Within B3LYP, B4C (boron carbide) (Cm) (remark: in the model cell's axes, which needn't be the real crystal's) is found to have a C11 of 528 GPa, a C12 of 87.7 GPa, a C13 of 87.3 GPa, a C33 of 572 GPa, a C44 of 225 GPa and a C66 of 201 GPa.

Within PBE0, lawrencite (ferrous chloride) is found to have an εs of 5.6.

rock-salt strontium telluride (Fm-3m) was studied in r2SCAN+D3, where its incompressibility equals 37 GPa. In the lab, SrTe (Fm-3m) shows a bulk modulus of 40 GPa.

ISSc (Pmmn) was studied in SCAN, where its formation energy equals -1.86 eV atom⁻¹.

xenotime-type scandium phosphate was studied in PBEsol, where its highest vibrational frequency at Γ including longitudinal-transverse optical splitting equals 1176 cm-1.

Within HSE06, P2Se5 (phosphorus pentaselenide) (P21/c) is found to have a lattice parameter along the a axis of 7.253 Å, a b lattice parameter of 22.402 Å, a lattice constant c of 6.282 Å and an interaxial angle β of 115.40 deg.

Within r2SCAN+D3, MgIn2S4 (magnesium indium sulfide) (Imma) (remark: in the model cell's axes, which needn't be the real crystal's) is found to have a C11 of 132 GPa, a C12 of 38.9 GPa, a C13 of 67.0 GPa, a C33 of 98.5 GPa, a C44 of 42.6 GPa and a C66 of 15.8 GPa.

Within MS2, K3SmGa3B12S12I (P6322) (remark: 4f levels left out) is found to have a calculated E_gap of 2.76 eV. When it is measured, the optical gap is 2.35 eV (diffuse reflectance).

Within r2SCAN0, intermetallic LuAg2 (I4/mmm) is found to have a formation energy of -0.30 eV atom⁻¹.

rhombohedral bismuth triiodide was studied in r2SCANh, where its calculated direct band gap equals 3.33 eV. Experimentally, BiI3 (R-3) has a smallest direct gap of 1.96 eV (single crystal, spectroscopic ellipsometry).

BaZnOS (Cmcm) was studied in r2SCAN, where its lattice parameter along the a axis equals 3.952 Å, its b lattice parameter equals 12.915 Å and its lattice constant c equals 6.126 Å. Measurements on BaZnOS (Cmcm) find a = 3.962, b = 12.854, c = 6.117 Å (240 K, diffraction, on the paper's own axes).

B1 lead telluride was studied in revPBE+D3, where its εs equals 147.0. In experiments on it, the static permittivity is 400 (300 K, paraelectric; small-field value at 77 K about twice as large).